Compound; Space group; System; experimental value; Theory; Remark; Result
SnGeSeTe; R3m; (010) surface, 10.4 Å film; -; HSE06; -; conduction band minimum below the vacuum level 4.05 eV
U2PtC2; I4/mmm; La substituting for U, 1 in 10; -; BEEF-vdW; -; "N(E) within ~0.4 eV of EF 1.560 states/eV per atom; near-EF spin polarization 66.91 %; M_tot per cell 12.68 Bohr magnetons; largest local spin magnetic moment μ_spin 1.493 Bohr magnetons"
ordered AlAs0.5Sb0.5(010); R-3m, no. 166; 7.6 Å slab; -; PBEsol; -; surface energy γ 0.71 J m-2
MnNi2W(100); I4/mmm, no. 139; 3.5 Å slab; -; PBEsol; -; "⟨dNN⟩ 2.435 Å; film thickness measured between the outermost atomic centers 2.296 Å; minimum nearest-neighbour distance 2.382 Å"
AuBa2Mg; -; thin (110)-oriented layer, ~8 Å thick, indexed on the ordered crystal's axes; -; MGGAC; -; N(E) within ~0.2 eV of EF 1.040 states/eV per atom
ordered Cd0.5Hg0.5S; P-4m2, no. 115; -; -; Stillinger-Weber (force field); -; average volume per atom 25.0 Å³ per atom
Zr2Ti2N3; C2/m; -; -; HSE12; -; N(E) within ~0.2 eV of EF 0.335 states/eV per atom
PbS(11-20); P6_3/mmc, no. 194; 8.1 Å slab; PbS (Fm-3m): ionisation energy = 5 eV (photoemission threshold); HLE17; -; VBM depth below vacuum 5.64 eV
BaLa2Zn3(101); P4/mmm, no. 123; 14.3 Å slab; -; HISS; -; calculated bandgap energy 0.00 eV
MoCuAl4; P4/mmm; Fe substituting for Cu, 1 in 4; -; PBEsol; -; substitution energy E_sub 0.74 eV
HfPt8; I4/mmm, no. 139; neutral O_i defect, 27 atoms/cell; -; r2SCAN-L; -; N(E) within ~0.4 eV of EF 0.883 states/eV per atom
DyY3Ni2Ge6; P6/mmm; -; -; PBEsol+DMFT; -; "max. long-lived d moment (PM state) 0.031 Bohr magnetons; max. instantaneous d moment 0.971 Bohr magnetons; quasiparticle mass renormalisation 1.065"
La5Sb6Y; C2/m, no. 12; -; -; PBEsol; -; "N(E) within ~0.4 eV of EF 0.202 states/eV per atom; isotropic shear modulus μ (Hill approximation) 31.38 GPa; E_Hill 79.82 GPa; Voigt-Reuss-Hill Poisson ratio ν_VRH 0.272; polycrystalline longitudinal elastic wave velocity vl 3.955 km/s; shear sound speed (polycrystalline) 2.215 km/s"
Mg2Pd4Sc3; -; thin (0001)-oriented layer, thickness ≈ 9 Å, indices referred to the ordered cell, Y substituted for the outermost Sc; -; PBEsol; -; workfunction 2.61 eV
Ag2GaMg6; P-3m1, no. 164; neutral Ag_Mg defect (next to 4 Ag, 3 Ga and 7 Mg), 36 atoms/cell; -; HSE06; -; N(E) within ~0.4 eV of EF 0.251 states/eV per atom
Li3O4Ta; P2/c, no. 13; Pt_Li defect (site 3 of 3), site fraction 1/12; undoped Li3O4Ta (alloy, Fm-3m): band gap = 4.65 eV; DD-RSH-CAM; doubtful; calculated largest gap near EF 4.055 eV
Zr4SiC2; P21/m; neutral C interstitial, 28-atom cell, from the pure elements; -; PET-OMat-S (machine-learned potential); -; defect formation energy 0.20 eV
C7Hf2Zr5; R-3m, no. 166; neutral Vac_Hf defect, 42 atoms/cell; -; r2SCAN+SOC; -; N(E) within ~0.4 eV of EF 0.255 states/eV per atom
As3B2In2Sb; Cm, no. 8; -; -; PBEsol; -; heat of formation 0.20 eV atom⁻¹
Ge5Si(010); P2_1/m, no. 11; film thickness: 8.0 Å, termination: H; -; HISS; -; calculated smallest direct gap 2.063 eV
As3BGa4Sb2; R3m, no. 160; -; -; r2SCAN; -; average volume per atom 23.0 Å³ per atom
Be2Zn2Te3S; Cm; -; -; PET-MAD-S 1.6 (machine-learned potential); -; bulk elastic modulus 56 GPa
CrPSe4; P-1, no. 2; neutral Li_i defect, 36-atom supercell, referenced to the pure elements; -; LDA; doubtful: it includes the strain energy of another functional's geometry; defect formation energy -1.37 eV
Y3Cu2Ag; P4/mmm; -; -; r2SCAN; -; bulk elastic modulus 74 GPa
AgPd2Y4(10-11); R-3m, no. 166; 4.2 Å slab; -; HSE06; -; workfunction 2.50 eV
ordered Si0.5Ge0.5; Amm2, no. 38; neutral Vac_Ge defect (next to 1 Ge and 3 Si), +1.5% biaxial (10-10) strain, 32-atom supercell, Ge-rich conditions; -; r2SCAN; doubtful: it includes the strain energy of another functional's geometry; defect formation energy 3.06 eV
CoSi2Y2(010); C2/m, no. 12; 4.1 Å slab; -; HSE12; -; total magnetic moment per atom 0.29 Bohr magnetons per atom
Ge2Hf3SiTi3; P31m, no. 157; -; -; LDA; -; N(E) within ~0.4 eV of EF 0.675 states/eV per atom
Pd2Pt5Zn; C2/m, no. 12; neutral Vac_Pt defect (next to 4 Pd, 6 Pt and 2 Zn), 32 atoms/cell; -; HSE06; -; N(E) within ~0.4 eV of EF 0.711 states/eV per atom
Ga2MnZn; P4/mmm, no. 123; -; -; r2SCAN; -; "N(E) within ~0.4 eV of EF 0.244 states/eV per atom; largest local spin magnetic moment μ_spin 3.690 Bohr magnetons"
Hf2MoRu; P4/mmm, no. 123; neutral B_i defect, 32 atoms/cell; -; r2SCAN; -; N(E) within ~0.4 eV of EF 0.715 states/eV per atom
Mo2NbSe8W; Cm, no. 8; neutral Se_Mo defect (site 2 of 2), 24-atom supercell, referenced to the pure elements; -; HSE06; doubtful: it includes the strain energy of another functional's geometry; defect formation energy 5.46 eV